{"formula": "Fe2RhSn", "sg": "F-43m", "xc": "DFT-r2SCAN", "volume per atom [A^3/atom]": 14.4}
{"formula": "monoclinic Nb2Rh4Zn3", "sg": "C2/m", "xc": "DFT-r2SCAN", "volume per atom [A^3/atom]": 14.5}
{"formula": "hexagonal Al2Ba5Er2O13Zr", "sg": "P63/mmc", "xc": "DFT-r2SCAN", "volume per atom [A^3/atom]": 16.6, "lab value": "volume = 16.42 Å³/atom (diffraction)"}
{"formula": "Ca2Mg2Zn", "sg": "R-3m", "xc": "DFT-r2SCAN", "volume per atom [A^3/atom]": 26.9}
{"formula": "Sc2CrHfS6", "sg": "R3", "xc": "DFT-r2SCAN", "volume per atom [A^3/atom]": 20.5}
{"formula": "SrNi(CN)4·5H2O", "sg": "C2/m", "xc": "r2SCAN+rVV10", "volume per atom [A^3/atom]": 10.6}
{"formula": "Rb2SrPuBr6", "sg": "P21/c", "xc": "r2SCAN+U", "volume per atom [A^3/atom]": 38.6}
{"formula": "trigonal HfMn3", "sg": "P3m1", "xc": "DFT-r2SCAN", "volume per atom [A^3/atom]": 15.6}
{"formula": "tetragonal As2KPZn4", "sg": "P4/mmm", "xc": "DFT-r2SCAN", "volume per atom [A^3/atom]": 21.0}
{"formula": "Mn2AtCl3", "sg": "P-3m1", "xc": "r2SCAN+U+rVV10", "volume per atom [A^3/atom]": 27.2}
{"formula": "tetragonal Cu4Ga3SnY2", "sg": "P-4m2", "xc": "DFT-r2SCAN", "volume per atom [A^3/atom]": 17.6}
{"formula": "orthorhombic F3KRb2", "sg": "Immm", "xc": "DFT-r2SCAN", "volume per atom [A^3/atom]": 21.2}
{"formula": "Ca6Au2N3Cl", "sg": "P-3m1", "xc": "DFT-r2SCAN", "volume per atom [A^3/atom]": 19.8}
{"formula": "rhombohedral AgCl6Li2V", "sg": "R3", "xc": "r2SCAN+U", "volume per atom [A^3/atom]": 20.6}
{"formula": "triclinic AuSTe2", "sg": "P-1", "xc": "r2SCAN+rVV10", "volume per atom [A^3/atom]": 26.7}
{"formula": "monoclinic Au2PtSr2", "sg": "C2/m", "xc": "DFT-r2SCAN", "volume per atom [A^3/atom]": 26.6}
{"formula": "rhombohedral H2ITb", "sg": "R-3m", "xc": "r2SCAN+rVV10", "volume per atom [A^3/atom]": 17.8}
{"formula": "monoclinic FH3Si", "sg": "P21/c", "xc": "r2SCAN+rVV10", "volume per atom [A^3/atom]": 12.4}
{"formula": "Ba2Pd2Si", "sg": "Fdd2", "xc": "DFT-r2SCAN", "volume per atom [A^3/atom]": 25.9}
{"formula": "orthorhombic AuCaGe", "sg": "Pnma", "xc": "DFT-r2SCAN", "volume per atom [A^3/atom]": 21.0, "lab value": "volume = 20.76 Å³/atom (diffraction)"}
{"formula": "monoclinic MgN4ReSr2", "sg": "P21/m", "xc": "DFT-r2SCAN", "volume per atom [A^3/atom]": 15.2}
{"formula": "K2TlCuCl6", "sg": "I4/m", "xc": "r2SCAN+rVV10", "volume per atom [A^3/atom]": 25.3}
{"formula": "tetragonal AgCaMgY", "sg": "P4mm", "xc": "DFT-r2SCAN", "volume per atom [A^3/atom]": 26.8}
{"formula": "rhombohedral AgF12Rb6", "sg": "R-3", "xc": "DFT-r2SCAN", "volume per atom [A^3/atom]": 21.6}
{"formula": "hexagonal InLaNi5", "sg": "P63/mmc", "xc": "DFT-r2SCAN", "volume per atom [A^3/atom]": 14.8}
{"formula": "CoUI6", "sg": "P-1", "xc": "r2SCAN+U+rVV10", "volume per atom [A^3/atom]": 39.8}
{"formula": "monoclinic K3PaSc2Se6", "sg": "C2/m", "xc": "r2SCAN+rVV10", "volume per atom [A^3/atom]": 27.0}
{"formula": "monoclinic CP2Ru2Sr2", "sg": "C2/m", "xc": "DFT-r2SCAN", "volume per atom [A^3/atom]": 19.0}
{"formula": "orthorhombic AlLa2Sn2", "sg": "Immm", "xc": "DFT-r2SCAN", "volume per atom [A^3/atom]": 28.9}
{"formula": "monoclinic Ag3GaMg2", "sg": "P2/m", "xc": "DFT-r2SCAN", "volume per atom [A^3/atom]": 17.5}
{"formula": "monoclinic Cl6CrK2Rb", "sg": "P21/c", "xc": "r2SCAN+U+rVV10", "volume per atom [A^3/atom]": 28.1}
{"formula": "tetragonal Ca2PdPt4Sn3", "sg": "P-4m2", "xc": "DFT-r2SCAN", "volume per atom [A^3/atom]": 20.8}